Simulation summary

compound	symmetry	case	method	remark	result	measured
β-diniobium nitride	-	-	r²SCAN	-	average interband ε2 from 800 to 2500 nm 28.6; volume-normalized absorption cross-section of a small spherical particle in water, averaged over λ = 700–1350 nm 3.5 μm² per μm³; volume-normalized absorption cross-section of a small spherical particle in water, averaged over λ = 400–700 nm 10.8 μm² per μm³	-
manganese germanide Mn5Ge	Cmmm	-	r2SCAN, with independent particles	-	imaginary part of the film's refractive index at 365 nm 2.12; index of refraction of the film at 365 nm 2.84	-
hafnium rhenium silicide HfReSi	P-62m	(20-21) surface	r²SCAN	-	surface formation energy 2.88 J m-2	-
cadmium zinc sulfide Cd2ZnS3	Imm2	-	r2SCAN+rVV10	-	V/N 23.0 Å3/atom	-
alpha-cobalt metavanadate	C2/m	-	Meep, on r2SCAN+U with the gap of HSE06	-	polarization contrast ratio of the wire grid at a wavelength of 248 nm 48.8 dB; wire grid polariser transmission at 248 nm 42 %	-
barium aluminum oxide BaAl4O7	C2/c	-	Boltzmann equation in r2SCAN	-	r2SCAN BTE coherent share of κ_lat at 300 K 7.91 %; mean relative phonon linewidth at 300 K (r2SCAN) 1.2 %; r²SCAN-calculated mean κph at 300 K 7.04 W m⁻¹ K⁻¹	-
RbTbSe2	R-3m	-	r²SCAN	-	bulk modulus 40 GPa	-
molybdenum nickel phosphide Mo2Ni3P	P63/mmc	-	r²SCAN	the magnetic order is undecided	maximum on-site magnetic moment 0.39 μ_B; μ_0M_s 0.21 T; Fermi-level spin polarization magnitude 34 %; energy advantage of parallel spin alignment over the best alternative arrangement 1 meV per magnetic atom	-
magnesium manganese oxide MgMnO3	R-3	-	r2SCAN+U	-	V/N 9.7 Å3/atom	-
copper metavanadate	P-1	-	HSE	relaxed again to a volume 8% larger than its try's, with a line 87% as strong at 895 cm⁻¹	frequency ω of the mode with the highest IR intensity at the HSE06 level 498 cm-1	-
Föppl-structure lithium peroxide	-	-	HSE	-	calculated minimum direct energy gap 4.40 eV	optical gap = 3.0 eV (powder, 295 K, UV/Vis diffuse reflectance)
sodium yttrium oxide(0 0 1) slab	C2/c	-	r²SCAN	-	valence band maximum below the vacuum level 4.45 eV	-